Compound & Symmetry & System & Theory & Result & experiment \\
\hline
NbSeBr(001) slab & F-43m & 15.5 Å thick film & PET-OMat-S (machine-learned potential) & surface energy γ 0.14 J m-2 & - \\
CdZnO2(11-20) slab & P3m1 & 8.4 Å thick film & GGA-PBEsol & surface energy γ 0.74 J m-2 & - \\
GaAlAsSb(11-20) slab & R3m & 4.2 Å thick film & r2SCAN meta-GGA & ionization potential 5.40 eV & - \\
Al2O3 & R3m & Pb substituting for Al (6-fold site), 1 in 14 & GGA-PBEsol & computed largest spacing between adjacent energy levels near the Fermi level 2.047 eV; computed HOMO-LUMO gap 0.000 eV & undoped Al2O3 (α, R-3c): band gap 8.8 eV (direct) \\
L12 TiNi3 & - & - & r2SCAN meta-GGA & ΔH_f -0.45 eV/atom & TiNi3 (P63/mmc): formation enthalpy -0.437 eV per atom (by direct synthesis calorimetry) \\
C2/c ferrous metasilicate clinopyroxene(001) slab & - & 9.9 Å thick film & DFT-LDA & maximum spin magnetic moment on a single atom 3.736 Bohr magnetons & - \\
α-quartz germanium dioxide(0001) slab & - & 9.6 Å thick film & GGA-PBE & ionization potential 8.25 eV & - \\
Cd2ZnS3(100) slab & C2 & 18.0 Å thick film & PBE0@PBE & computed minimum vertical band gap 3.324 eV & - \\